First-principles data

DFT-PBEsol run on chalcopyrite copper gallium diselenide, -0.5% strain applied along the [001] axis (remark: without LO-TO splitting) finished: highest optical phonon frequency at Γ = 244 1/cm; vs measured: unstrained CuGaSe2 (I-42d): highest zone-centre phonon = 257 cm⁻¹ (polarised infrared reflectivity)
MACE-MPA-0 (machine-learned potential) run on Ni2Th [No. 227] finished: E_f = -0.35 eV atom⁻¹
DFT-PBEsol run on Cu5AuI6 [No. 156], ε_biax = -1% in the (11-20) plane finished: energy difference ΔE with respect to the unstrained lattice = 1.169 meV per atom, mean in-plane stress (negative in compression) = -0.656 GPa
PET-OMat-S (machine-learned potential) run on ordered W0.75Mo0.25Si2 [No. 10] finished: Voigt–Reuss–Hill shear modulus = 158.6 GPa, modulus of elasticity (Hill average) = 380.6 GPa
LDA (VWN) run on β-nickel diarsenide, ε_biax = +0.8% in the (001) plane finished: computed energy band gap = 0.00 eV; vs measured: unstrained NiAs2 (β, rammelsbergite, marcasite type, Pnnm): band gap = 0.05 eV (ceramic, thermal gap, approximate, from data at 400-500 K, resistivity vs temperature)
DFT-PBEsol run on manganese selenate (MnSeO4) [No. 63], alternating spin-up and spin-down (001) planes finished: largest local spin magnetic moment μ_spin = 4.326 μ_B, energy relative to the FM-initialized state = -67.64 meV per Mn atom; vs measured: MnSeO4 (α, NiSO4 type, Cmcm): ordered moment = 4.76 μB (for Mn, 5 K, neutron diffraction)
DFT-r2SCAN run on ordered Hf0.5Ti0.5VO4 [No. 35] finished: density of states N(E) averaged over approximately E_F ± 0.4 eV = 0.248 states/eV per atom, spin polarization P close to the Fermi level = 99.71 %, largest local spin magnetic moment μ_spin = 1.155 μ_B
LAK run on Ni2PdPtSi4 [No. 6], ε_biax = -1% in the (010) plane finished: density of states N(E) averaged over approximately E_F ± 0.2 eV = 0.284 states/eV per atom
DFT-PBEsol run on L12 lanthanum tristannide [No. 221] finished: V/N = 26.4 Å3/atom; vs measured: volume = 27.17 Å³/atom (diffraction)
DFT-PBEsol run on ferric arsenate (FeAsO4) [No. 63] (remark: doubtful: it includes the strain energy of another functional's geometry) finished: E_f = -1.16 eV atom⁻¹; vs measured: FeAsO4 (P21/c): formation enthalpy = -899 kJ/mol (298.15 K, calorimetry)
DFT-PBE run on LiSr [No. 221] (remark: without LO-TO splitting) finished: highest optical phonon frequency at Γ = 226 1/cm
DFT-PBE run on AlCoO3 [No. 148], at 3 GPa (remark: doubtful) finished: directionally averaged hole effective mass (harmonic mean) = 4.260 m0
PET-OMat-S (machine-learned potential) run on Ti2CGe MAX phase [No. 194] finished: V/N = 13.4 Å3/atom
HSE06@PBE run on AuAgK4SbAs [No. 8] finished: computed energy band gap = 1.62 eV
DFT-r2SCAN run on Ag3Au3Sn2 [R-3m] finished: E_f = 0.03 eV atom⁻¹
PET-OMat-S+D3(BJ) (machine-learned potential) run on Cu5Na3O4 [No. 8] finished: V/N = 13.5 Å3/atom
PET-OMAD-S (machine-learned potential) run on NiCo3Ge4 [No. 146], ε_biax = -1.6% in the (0001) plane finished: V/N = 11.8 Å3/atom
MS2 run on BaAl2HfO6 [P4/mmm] (remark: doubtful: it includes the strain energy of another functional's geometry) finished: E_f = -2.90 eV atom⁻¹
DFT-PBE run on HgPdPb2O4 [No. 123], in the Ba2PdHgO4 lattice (remark: doubtful) finished: density of states N(E) averaged over approximately E_F ± 0.2 eV = 0.215 states/eV per atom
CHGNet 0.3.0 (machine-learned potential) run on TiHf2N3 [No. 164], ε_biax = -3% in the (0001) plane finished: energy difference ΔE with respect to the unstrained lattice = 12.87 meV per atom, mean in-plane stress (negative in compression) = -6.009 GPa
PW91 run on MoWZr [No. 74] finished: density of states N(E) averaged over approximately E_F ± 0.2 eV = 0.517 states/eV per atom
HSE06@PBE run on 3C-silicon carbide [No. 216], -1% strain applied along the [001] axis finished: computed E_g (direct) = 5.737 eV; vs measured: unstrained SiC (3C, F-43m): smallest direct gap = 6.0 eV (298 K)
MEAM (force field) run on MnFe3 [Pm-3m] finished: frequency of the lowest Γ-point optical mode (negative values denote imaginary frequencies) = 129.1 1/cm
DFT-PBE run on ordered Sr0.5Ca0.5Cd2Bi2 [No. 10] (remark: doubtful) finished: density of states N(E) averaged over approximately E_F ± 0.2 eV = 0.045 states/eV per atom